{"formula": "theta-alumina", "sg": "C2/m, No. 12", "case": "neutral V_O defect (site 3 of 3), 30-atom simulation cell", "xc": "HSE06@PBE", "calculated widest gap near the Fermi level [eV]": 4.446, "calculated gap between filled and empty levels [eV]": 4.446, "lab value": "undoped Al2O3 (θ, C2/m): band gap = 7.4 eV"}
{"formula": "HfSSe", "sg": "P3m1", "case": "neutral Se-on-S antisite, 27-atom cell", "xc": "PBE0@PBE", "calculated widest gap near the Fermi level [eV]": 1.924, "calculated gap between filled and empty levels [eV]": 1.924}
{"formula": "MoSSe", "sg": "P-6m2", "case": "Nb substituting for Mo (next to 6 S), 1 in 8", "xc": "PBE+D3(BJ)", "calculated widest gap near the Fermi level [eV]": 0.578, "calculated gap between filled and empty levels [eV]": 0.000, "lab value": "MoSSe (P3m1): band gap = 1.96 eV (film, 1 layer, 13 K, scanning tunnelling spectroscopy)"}
{"formula": "Al8As7Sb", "sg": "C2", "case": "Zn substituting for Al (site 2 of 4), 1 in 16", "xc": "r²SCAN+rVV10", "calculated widest gap near the Fermi level [eV]": 1.462, "calculated gap between filled and empty levels [eV]": 0.000}
{"formula": "Sc₂InGaO₆", "sg": "R3, No. 146", "case": "neutral In_Sc defect (site 1 of 2), 40-atom simulation cell", "xc": "DFT (r2SCAN)", "calculated widest gap near the Fermi level [eV]": 3.800, "calculated gap between filled and empty levels [eV]": 3.800}
{"formula": "GaAl₃P₂As₂", "sg": "Pm, No. 6", "xc": "HSE06@PBE", "calculated widest gap near the Fermi level [eV]": 2.135, "calculated gap between filled and empty levels [eV]": 2.135}
{"formula": "Rb₄STe", "sg": "R3̄m, No. 166", "case": "neutral V_S defect, 24-atom simulation cell", "xc": "DFT-PBEsol", "calculated widest gap near the Fermi level [eV]": 1.143, "calculated gap between filled and empty levels [eV]": 0.466}
{"formula": "InGaO3", "sg": "R-3", "case": "neutral In-on-Ga antisite, 40-atom cell", "xc": "HSE06@PBE", "calculated widest gap near the Fermi level [eV]": 2.978, "calculated gap between filled and empty levels [eV]": 2.978, "lab value": "undoped InGaO3 (β-Ga2O3 type, C2/m): band gap = 3.3 eV (approximate)"}
{"formula": "Pb₂HfTiO₆", "sg": "P4mm, No. 99", "case": "In_Pb defect, 1 of 6 replaced", "xc": "hybrid DFT (HSE06)", "remark": "doubtful", "calculated widest gap near the Fermi level [eV]": 1.403}
{"formula": "AlGaMgO₄", "sg": "R3m, No. 160", "xc": "SCAN", "calculated widest gap near the Fermi level [eV]": 3.559, "calculated gap between filled and empty levels [eV]": 3.559}
{"formula": "CdMgSSe", "sg": "Pmm2", "xc": "HSE06@PBE", "calculated widest gap near the Fermi level [eV]": 2.566, "calculated gap between filled and empty levels [eV]": 2.566}
{"formula": "InGaSe₂", "sg": "P3̄m1, No. 164", "case": "Zn_Ga defect, -1.2% (0001) epitaxial strain, dopant fraction 1/8", "xc": "r²SCAN+D3(BJ)", "remark": "doubtful: the moment doesn't fit the electron count, so bands are partly filled on this k-mesh", "calculated widest gap near the Fermi level [eV]": 0.861, "calculated gap between filled and empty levels [eV]": 0.000}